formula, symmetry, system, theory, volume [Å³ per atom], observed
SrSnSSe, Pmm2, -, DFT (LDA), 26.4, -
MgCd4O5, I4/m, +1% biaxial strain in the (100) plane, DFT-HSE06, 12.5, -
platinum, Fm-3m, -, MEAM (force field), 15.0, volume = 15.09 Å³/atom (diffraction)
Hf2CoZnGe2, P3m1, -, DFT-r2SCAN, 15.9, -